DFT results

crystal	space group	system	method	remark	result	lab value
GeHf₃C₃Sn	P3m1	P = 6 GPa	r²SCAN	-	density of states within about 0.2 eV of the Fermi level 0.112 states/eV per atom	-
La₂BeSb₂Te	P6̄m2	P = 6 GPa	HSE06@PBE	-	theoretical band gap 0.71 eV	-
MoCsF₃	Pm3̄m	-	PBEsol	-	density of states within about 0.2 eV of the Fermi level 1.039 states/eV per atom	-
ZnPbSSe	P3m1	-	WC	-	theoretical smallest direct gap 1.175 eV	-
AlSnCoRu	P4mm	-	optB88-vdW	-	density of states within about 0.2 eV of the Fermi level 0.409 states/eV per atom; mean Fermi velocity 3.845 10⁵ m/s; spin polarisation near the Fermi level -1.11 %; largest spin moment on one atom 0.406 μB	-
WNbS₂Te₂	P6̄m2	shear strain of +1.5% between the [112̄0] and [0001] directions	rev-vdW-DF2	-	theoretical band gap 0.00 eV	-
Ni₂Co₃Si₁₀	C2/m	-	PBE	-	shortest distance from Si to its first shell of neighbours 2.294 Å; longest distance from Si to its first shell of neighbours 2.723 Å	-
Sn₂NiAg₅	Pm	-	PET-OMat-S (machine-learned potential)	without LO-TO splitting	highest zone-center phonon frequency 158 cm-1	-
AsBiO₄	Cmcm	-	PBE	-	volume 16.3 Å³/atom	AsBiO4 (P21/c): volume 13.35 Å³/atom (diffraction)
ZnCd₂CaO₄	P3m1	-	MACE-MPA-0 (machine-learned potential)	-	volume 16.1 Å³/atom	-
Fe3Si	Pm-3n	-	PBEsol	-	formation energy -0.31 eV/atom	Fe3Si (Fm-3m): formation enthalpy -103.2 kJ/mol (298 K, calorimetry by Sommer)
Fe₄SrKAs₄	C2/m	+1% strain applied along the [001] axis	PBEsol	-	volume 18.1 Å³/atom	-
Ruddlesden-Popper MnSr₂O₄	-	+1% strain applied along the [110] axis	PBEsol	-	net magnetic moment 0.00 μB/atom	-
ordered Sn₁.₅Ge₁.₅N₄	Pm	-	PBEsol	doubtful	hole mass (harmonic mean over directions) 2.436 m_e	-
ordered Ge₀.₃₇₅Si₀.₆₂₅	Amm2	-	PBE0	-	theoretical smallest direct gap 1.783 eV	-
orthorhombic-I HfO₂	-	(001) biaxial strain, ε = -0.8%	HSE06@PBE	-	theoretical smallest direct gap 5.865 eV	unstrained HfO2 (phase not stated): smallest direct gap 5.9 eV
corundum-type Lu₂S₃	-	-1% strain applied along the [112̄0] axis	PBEsol	-	volume 23.1 Å³/atom	-
BePO₃	-	2D sheet	HSE06	-	ionization energy 7.64 eV	-
Ga4Sb3P	P-43m	-	PBE+D3(BJ)	doubtful	density of states within about 0.2 eV of the Fermi level 0.018 states/eV per atom	-
Co3Ni4Cu	P4mm	+2% uniaxial strain along [100]	PBE	-	lattice constant c 14.03 Å; density 8.880 g/cm³; mean distance to the nearest neighbour 2.468 Å; shortest distance from Co to its first shell of neighbours 2.427 Å; longest distance from Co to its first shell of neighbours 2.568 Å; mean transverse strain -0.571 %	-
ordered Mo₀.₃₇₅W₀.₆₂₅N	C2/m	-	PET-OMat-S (machine-learned potential)	doubtful: the cells may differ in a second way, such as a distortion that only some of them made, so their differences needn't come from the stated change	formation energy -0.36 eV/atom	-
CdI2-type CoBr₂	-	ferromagnetic	LDA	-	formation energy -0.67 eV/atom	CoBr2 (P-3m1): formation enthalpy -52.8 kcal/mol, or -0.763 eV/atom (298 K)
zinc-blende Si₀.₅Ge₀.₅	-	(001) biaxial strain, ε = +1.5%	r²SCAN	without LO-TO splitting	highest zone-center phonon frequency 408 cm-1	Si0.5Ge0.5 (diamond-type random alloy, Fd-3m): highest zone-centre phonon 490 cm⁻¹ (film, 300 K, Raman scattering)
Mn₂PdCo₃	P3m1	shear strain of +4.5% between the [0001] and [112̄0] directions	r²SCAN	-	density of states within about 0.2 eV of the Fermi level 0.885 states/eV per atom; spin polarisation near the Fermi level -24.21 %; largest spin moment on one atom 2.294 μB	-